Calculated properties

[GGA-PBEsol] GaHgTe2 (space group R-3m, #166): volumetric mass density = 8.489 g/cm^3, mean nearest-neighbour distance = 2.911 Å, lattice parameter along the a axis = 4.133 Å, avg. NN distance at the Hg site (6 neighbors) = 3.039 Å; vs expt.: GaHgTe2 (tetragonal): density = 7.3 g/cm³
[MACE-MPA-0 (machine-learned potential)] Ga2InO6Sc (space group R3, #146) (remark: without LO-TO splitting): highest optical phonon frequency at Γ = 626 1/cm
[rev-vdW-DF2] MoSe4W (space group P-3m1, #164): volume = 20.6 Å^3/atom
[DFT-LDA] zinc-blende GaAs (space group F-43m), -3% biaxial strain in the (001) plane: computed direct gap E_g,dir = 0.625 eV; vs expt.: unstrained GaAs (zincblende, F-43m): band gap = 1.4 eV
[PET-OMAD-S (machine-learned potential)] AsKMg (space group P4/nmm, #129), biaxially strained by +3% in the (100) plane: lowest zone-center optical phonon frequency (negative if imaginary) = 89.75 1/cm
[GGA-PBE] F4HgMg (space group Cmmm, #65), biaxially strained by -0.8% in the (100) plane: maximum first-shell bond length around magnesium = 2.068 Å, lattice strain Δd/d_0 of the (100) planes = 0.503 %
[GGA-PBEsol] B2 silver monobromide: volumetric mass density = 7.302 g/cm^3, mean nearest-neighbour distance = 3.027 Å, lattice parameter along the a axis = 3.495 Å, avg. NN distance at the Ag site (8 neighbors) = 3.027 Å; vs expt.: AgBr (bromyrite, Fm-3m): density = 6.473 g/cm³ (298 K)
[rSCAN] SSe5W3, sheet, isotropic in-plane strain of +2% (remark: doubtful): electron affinity χ = 3.82 eV
[optB88-vdW] MnSi (space group P63/mmc), started as wurtzite: net magnetic moment μ = 0.95 Bohr magnetons per atom; vs expt.: MnSi (cubic B20, P213): saturation moment per atom = 0.2 μB (single crystal, SQUID magnetometry)
[GGA-PBE] AgF6FeK2 (space group Fm-3m, #225), +2% [111] uniaxial strain (remark: not the ground state): net magnetic moment μ = 0.50 Bohr magnetons per atom
[GGA-PBEsol] CoFe (space group P2/c, #13): net magnetic moment μ = 2.16 Bohr magnetons per atom; vs expt.: CoFe (CuZn type, Pm-3m): saturation moment per atom = 2.35 μB (0 K, ordered state)
[GGA-PBEsol] MgNi2O4 (space group Fd-3m, #227), treated as non-magnetic (remark: doubtful): electronic DOS in a window of about ±0.4 eV centered on the Fermi energy = 0.886 states/eV per atom
[PET-OMAD-S (machine-learned potential)] KNaO3Ti (space group C2/c, #15), +1.5% [010] uniaxial strain: strain energy E_s = 0.777 meV atom⁻¹, tension-positive uniaxial stress = 1.150 GPa
[GGA-PBE] AlCMn3 (space group Pm-3m, #221), at 5 gigapascals: net magnetic moment μ = 0.79 Bohr magnetons per atom; vs expt.: AlCMn3 (Pm-3m): net moment = 0.72 μB/atom (extrapolated to 0 K, from the saturation magnetisation, on an induction-melted alloy)
[SevenNet-0 (machine-learned potential)] KAuS (space group Cmcm), -2.4% uniaxial strain along [001] (remark: doubtful: it relaxed to a cell whose proportions differ from the given one's by over 8%): strain energy E_s = 0.353 meV atom⁻¹, tension-positive uniaxial stress = -0.136 GPa
[rigid-ion Morse (force field)] manganous oxide (space group I-4m2, #119), biaxially strained by -1.5% in the (001) plane: half-trace of the in-plane stress tensor (compression negative) = 0.352 GPa
[r²SCAN] zinc blende GeSi (space group F-43m, #216) (remark: doubtful: it includes the strain energy of another functional's geometry): relative total energy (P63mc phase taken as zero) = -15.22 meV atom⁻¹
[WC] C5Ta3W2 (space group R-3m, #166) (remark: doubtful): electronic DOS in a window of about ±0.2 eV centered on the Fermi energy = 0.333 states/eV per atom
[GW (G0W0 from PBE)] calcium difluoride (space group Pmc2_1, #26): computed direct gap E_g,dir = 10.68 eV; vs expt.: CaF2 (Fm-3m): smallest direct gap = 12.1 eV (far-UV reflectance)
[GGA-PBEsol] bismuth iron oxide (space group R3m, #160): volume = 11.7 Å^3/atom; vs expt.: BiFeO3 (R3c): volume = 12.36 Å³/atom (296 K, diffraction)
[GGA-PBEsol] CoPd2RuSi8 (space group P4mm, #99): volume = 14.6 Å^3/atom
[PBE+U+D3(BJ)-ATM] ZrGeO4 (space group P4/nbm): K_0 = 222 GPa; vs expt.: ZrGeO4 (I41/a): bulk modulus = 238 GPa (high-pressure angle-dispersive powder X-ray diffraction)
[PBE+D3(BJ)] TaMo3Se8 (space group Imm2): lattice parameter along the a axis = 3.318 Å, lattice parameter b = 25.21 Å, cell parameter along the c axis = 5.751 Å, volumetric mass density = 7.598 g/cm^3, mean nearest-neighbour distance = 2.540 Å, shortest Ta–neighbor distance in the first coordination shell = 2.565 Å
[GLLB-SC] hafnium(IV) silicate (space group F-43m, #216): electron band mass = 0.69 m_e
[PW91] SiSn (space group Pm-3m, #221): mean Fermi velocity ⟨v_F⟩ = 13.08 10⁵ m/s, relative total energy (P3m1 phase taken as zero) = 370.9 meV atom⁻¹
[GGA-PBEsol] Pt3Ti (space group Pm-3m, #221), in the unit cell of TiCo3: mean nearest-neighbour distance = 2.505 Å, avg. NN distance at the Pt site (12 neighbors) = 2.505 Å
[GGA-PBE] CuInTe2 (space group I-42d): lattice parameter along the a axis = 6.295 Å, cell parameter along the c axis = 12.64 Å, volumetric mass density = 5.749 g/cm^3, mean nearest-neighbour distance = 2.672 Å; vs expt.: a = 6.179, c = 12.365 Å (chalcopyrite, 298 K), density = 6.1 g/cm³ (chalcopyrite)
[GLLB-SC] LiNaO6V2 (space group C2/c, #15), biaxially strained by +2% in the (001) plane: computed energy gap = 4.92 eV
[optB86b-vdW] CsCl-type AgZn: electronic DOS in a window of about ±0.2 eV centered on the Fermi energy = 0.248 states/eV per atom, mean Fermi velocity ⟨v_F⟩ = 14.60 10⁵ m/s
[GGA-PBEsol] Li16NbOP8Ta (space group R3, #146), biaxially strained by +1.5% in the (0001) plane: electron band mass = 0.64 m_e
[GGA-PBEsol] Al2N5Sc3 (space group C2/m, #12), +1.5% [100] uniaxial strain: maximum first-shell bond length around aluminum = 2.224 Å, average Poisson strain = -0.249 %
[SevenNet-0+D3(BJ) (machine-learned potential)] Pb2SnTiO6 (space group P21/c): lowest zone-center optical phonon frequency (negative if imaginary) = -165.6 1/cm